Within HSE06 hybrid DFT, an ultrathin sheet of Nb3Se2 (remark: doubtful) is found to have a density of states N(E) averaged over approximately EF ± 0.4 eV of 0.322 states/eV per atom. A neutral P vacancy (next to 3 Ga and 1 In) in InGa2P3 in P2 (24-atom cell, from the pure elements) was studied in HSE06 hybrid DFT (remark: doubtful: it includes the strain energy of another functional's geometry), where its formation energy E_f equals 3.10 eV. Vanadium incorporated on the tin sublattice in SnLa2BaO6 in P21/c, No. 14 (1 in every 4 substituted) was studied in HSE06 hybrid DFT, where its substitution energy equals -2.53 eV. The (11-20) facet of ordered Na0.5Li0.5BeP in P-3m1, No. 164 (7.3 Å slab) was studied in DFT (PBEsol), where its ionization energy equals 4.60 eV. Within r2SCANh, lanthanum incorporated on the hafnium sublattice (La_Hf) (site 1 of 2) in SnHf3S8 in P2/m, No. 10 (1 in every 6 substituted) is found to have a calculated largest Eg near the Fermi energy of 0.865 eV and a calculated gap between the highest occupied and lowest unoccupied levels of 0.000 eV. Within r2SCAN meta-GGA, the (110) facet of BeGeSb2 in I-42d, No. 122 (4.1 Å slab) is found to have an electron affinity of 4.48 eV. A thin film exposing the (110) face of Al4CuCoRu2 (approximately 8 Å thick, with Ni on the outermost Al sites) was studied in r2SCAN meta-GGA, where its net magnetic moment μ equals 0.52 μB per atom. Within DFT (PBEsol), the (100) facet of RuY2F2 in I4/mmm, No. 139 (5.2 Å slab) is found to have an average nearest-neighbour interatomic distance of 2.360 Å, a film thickness (nucleus to nucleus) of 4.290 Å and a closest atom–atom distance of 2.220 Å. An ultrathin sheet of ZnPbO2 in P4mm, No. 99 (layer count 2) was studied in rev-vdW-DF2 (remark: doubtful), where its work function equals 4.30 eV. In the lab, GaPd (P213) shows a formation enthalpy of -143 kJ/mol (give or take 0.024, by high-temperature direct synthesis calorimetry). FeSi-type GaPd was studied in HSE06 hybrid DFT (remark: doubtful: it includes the strain energy of another functional's geometry), where its formation enthalpy equals -0.83 eV atom⁻¹. Within r2SCAN meta-GGA, Ca2SrTe3 in Immm, No. 71 is found to have an average volume per atom of 34.2 Å³/atom. Within MACE-MPA-0 (machine-learned potential), ordered Hf3Al0.5In0.5P in Amm2, No. 38 is found to have a polycrystalline transverse sound velocity of 2.003 km/s and a θD from the mean sound velocity of 245.8 K. Neutral hydrogen in an interstitial position (H_i) in Pd3Pt in I4/mmm, No. 139 (32-atom host supercell) was studied in HSEsol, where its density of states N(E) averaged over approximately EF ± 0.4 eV equals 1.202 states/eV per atom. The (100) facet of Ga3PtMg in I4mm, No. 107 (5.7 Å slab) was studied in MS-B86bl (remark: doubtful: it includes the strain energy of another functional's geometry), where its specific surface energy equals 0.95 J/m2. The (100) surface of Zn3SSe2 in I-4m2 (5.9 Å film) was studied in HISS+SOC (remark: doubtful: it includes the strain energy of another functional's geometry), where its specific surface energy equals 0.48 J/m2. The neutral manganese vacancy (V_Mn) in MnMgSi in P4/nmm, No. 129 (24-atom host supercell) was studied in DFT (PBEsol), where its density of states N(E) averaged over approximately EF ± 0.4 eV equals 0.569 states/eV per atom, its spin polarization around the Fermi energy equals 3.21 %, its net spin magnetic moment per cell equals 11.13 μ_B and its max. atomic spin moment ms equals 2.147 μ_B. Within r2SCAN meta-GGA, titanium incorporated on the hafnium sublattice (Ti_Hf) (8-fold site) in Hf5Ge3 in P63/mcm, No. 193 (x_Ti = 5%) is found to have a unit-cell edge length a of 7.939 Å, a unit cell dimension c of 5.508 Å, a mean dopant-site bond length (CN = 8) of 2.760 Å and a change in average atomic volume of -0.885 %. The neutral strontium vacancy (V_Sr) in GaCuSrN in P4/nmm, No. 129 (32-atom host supercell) was studied in r2SCAN meta-GGA, where its average outward displacement of the defect's nearest neighbors equals 0.182 Å and its maximum host-atom displacement Δr_max equals 0.438 Å. The (11-20) facet of InNbS2 in P-6m2, No. 187 (4.9 Å slab) was studied in r2SCAN meta-GGA, where its specific surface energy equals 1.13 J/m2. Within r2SCAN+SOC, neutral palladium on the titanium site (Pd_Ti) in PdTi4S8 in I-4m2, No. 119 (vs. pure elements, 26 atoms/cell) is found to have a formation energy E_f of 3.78 eV. Within HSE12s, Cu2Au4Sr3 in C2/m, No. 12 is found to have a calculated electronic band gap of 0.00 eV. Within HISS, an ultrathin sheet of BiScSb2Se6 in Cm, No. 8 (1-layer slab) is found to have a CBM effective mass of 0.20 m₀. Rh3CoMg2Ca4 in C2, No. 5 was studied in MACE-MPA-0 (machine-learned potential), where its GH equals 24.53 GPa, its modulus of elasticity (Hill average) equals 63.70 GPa, its frequency of the highest optical mode at Γ in the computed cell equals 266.5 cm-1, its mixing enthalpy with respect to Immm Ca2MgRh2 and Immm Ca2MgCo2 equals 8.857 meV atom⁻¹, its Poisson's ratio νH in the Hill approximation equals 0.298 and its longitudinal acoustic velocity (polycrystalline average) equals 4.435 km/s. Within BEEF-vdW, ruthenium incorporated on the yttrium sublattice (Ru_Y) in rocksalt yttrium nitride (x_Ru = 25%) is found to have a net spin magnetic moment per cell of 1 μ_B and a max. atomic spin moment ms of 0.699 μ_B. A neutral La vacancy (next to 1 In and 5 Te) in La5InTe4 in I4/m (30-atom cell, from the pure elements) was studied in optB88-vdW, where its formation energy E_f equals 2.20 eV. Within r2SCAN meta-GGA, Zn substituting for Ga (next to 1 Ga and 3 Te) in a sheet of Ga2TeS (1 in 18) is found to have a calculated largest Eg near the Fermi energy of 1.253 eV and a calculated gap between the highest occupied and lowest unoccupied levels of 0.000 eV. Pt substituting for Ir in Sr2IrCoSi2 in P-4m2 (1 in 4) was studied in r2SCAN meta-GGA, where its substitution energy equals 0.00 eV. Within HSE12s, silicon incorporated on the arsenic sublattice (Si_As) (next to 1 Al and 3 Ga) in Al4Ga2N3As3 in P3m1, No. 156 (1 in every 9 substituted) is found to have a density of states N(E) averaged over approximately EF ± 0.4 eV of 0.079 states/eV per atom. Pd3Mo in R-3m, No. 166 was studied in DFT (PBEsol), where its density of states N(E) averaged over approximately EF ± 0.2 eV equals 1.004 states/eV per atom and its average Fermi velocity equals 4.009 10⁵ m/s. In substituting for Si in BeAg2SiS4 in I-4 (1 in 5) was studied in r2SCAN+SOC, where its substitution energy equals 1.31 eV. Al7P2As3Sb2 in R3m was studied in vdW-DF-cx, where its calculated largest Eg near the Fermi energy equals 0.326 eV and its calculated gap between the highest occupied and lowest unoccupied levels equals 0.326 eV. Within HLE17, zinc incorporated on the cobalt sublattice (Zn_Co) (next to 8 Co and 4 Pd) in Pd3Co5 in I4/mmm, No. 139 (1 in every 20 substituted) is found to have a density of states N(E) averaged over approximately EF ± 0.4 eV of 0.851 states/eV per atom, a spin polarization around the Fermi energy of -74.45 %, a net spin magnetic moment per cell of 37.3 μ_B and a max. atomic spin moment ms of 1.896 μ_B.